Formula	Space group	System	Theory	Remark	Result	observed
Al<sub>4</sub>BSb<sub>5</sub>	Imm2	-	HSE06@PBE	-	calculated band gap 1.05 eV	-
C<sub>3</sub>HfTa<sub>2</sub>	P-3m1	-	PBEsol	-	lattice constant a 3.177 Å; lattice constant c 7.778 Å	-
MgCdZn2O4	Cm	(010) surface, 8.3 Å film	MACE-MPA-0 (machine-learned potential)	-	surface energy 0.86 J/m2	-
ZrSiS	P4/nmm	Cl substituting for S, 1 in 8	PBEsol	doubtful: it includes the strain energy of another functional's geometry	substitution energy 0.85 eV	-
ilmenite NaO<sub>3</sub>Sb	R-3	(11-20)-oriented surface, 5.3 Å slab	r2SCAN	doubtful: the cells may differ in a second way, such as a distortion that only some of them made, so their differences needn't come from the stated change	electron affinity 4.17 eV	-
IrCoSi2	P21	neutral Ir vacancy, 32-atom cell	PBEsol	-	calculated gap between filled and empty levels 0.000 eV	-
TiGeO4	I41md	-	rigid-ion Morse (force field)	doubtful: the cell and its end members may not have kept one structure	energy of mixing from GeO2 and TiO2 in the P42/mnm structure 11.58 meV/atom	-
thiospinel Co<sub>2</sub>S<sub>4</sub>Zn	-	-	HSE06	-	calculated widest gap near the Fermi level 1.657 eV; calculated gap between filled and empty levels 1.657 eV	-
AlAs<sub>3</sub>Ga<sub>2</sub>	Cmc2<sub>1</sub>	-	PBEsol	-	bulk modulus 71 GPa	-
Ge<sub>2</sub>Si	I-4m2	(100)-oriented surface, slab thickness 6.0 Å, H-passivated	vdW-DF2	-	calculated smallest direct gap 1.627 eV	-
K<sub>4</sub>NO<sub>11</sub>Sb<sub>2</sub>Ta<sub>2</sub>	P4mm	intermediate defect pair	PET-OMat-S (machine-learned potential)	-	interaction energy of the pair (negative for attraction) -0.061 eV	-
GeSb2Se2Te2	R3m	sheet, 2 layers	rVV10	doubtful	work function 5.94 eV	-
SeTeW	P-3m1	2D form, 2L	PBE+D3(BJ)	doubtful	hole mass (harmonic mean over directions) 0.598 m_e	-
BiMn<sub>2</sub>Sb	P-6m2	(11-20)-oriented surface, 6.3 Å slab	PBE	-	density of states within about 0.2 eV of the Fermi level 0.500 states/eV per atom; spin polarisation near the Fermi level -5.64 %; largest spin moment on one atom 3.711 μB	-
AlAs<sub>3</sub>GaIn	Imm2	-	r2SCAN	-	electron effective mass 0.07 m_e	-
tetragonal HfO<sub>3</sub>Sr	-	(100)-oriented surface, 5.8 Å slab	PBE	doubtful	calculated smallest direct gap 3.577 eV	HfO3Sr (Pnma): band gap 6.1 eV (film, spectroscopic ellipsometry)